Compound, Space group, System, experiment, Theory, Calculated energy band gap [eV]
barium copper germanide BaCuGe2, "R-3m, no. 166", at the lattice parameters of BaPdGe2, -, WC, 0.0
ordered ScTe0.5Se0.5, "P-6m2, no. 187", +3% strain applied along the [0001] axis, -, LDA, 0.0
8H-ZnS, P63mc, -, band gap = 3.83 eV (8H), PBEsol, 2.1
ZrMoNbN3, P3m1, -, -, HSE12s, 0.0
La2NiZn, Amm2, +3% biaxial strain in the (001) plane, -, HSE06, 0.0
indium gallium aluminum nitride InGaAl2N4, "Cm, no. 8", -, -, r²SCAN, 2.2
FeTeSe, "Pmn21, no. 31", -, -, PBEsol+DMFT, 0.2
Cd2Pb2SeSTe2, "Pm, no. 6", -, -, DD-RSH-CAM+SOC, 0.5
potassium palladium phosphide KPd2P2, "I4/mmm, no. 139", -, -, r²SCAN, 0.0
Al3GaO6, Pc, "+2% uniaxial strain along [010], other dimensions held", "Al3GaO6 (alloy, R-3c): band gap = 7.88 eV (film, XPS energy-loss onset)", LMBJ, 6.3
tantalum titanium boride TaTiB4, "Pmmm, no. 47", superlattice with 1/1 periodicity, -, HSE06, 0.0
NaCaSeCl, R3m, -, -, LDA, 2.6
BeZnSeTe, Pmm2, +1% uniaxial strain along [001], -, PBEsol, 1.4
magnesium carbonate, "P321, no. 150", -2% strain applied along the [0001] axis, -, evGW0@r2SCAN, 9.0
TaTiSi, P-62m, on the lattice of ZrTiSi, -, r2SCAN+rVV10, 0.0
cesium potassium selenide CsKSe, "F-43m, no. 216", at the lattice parameters of CsKS, -, HSE06, 2.9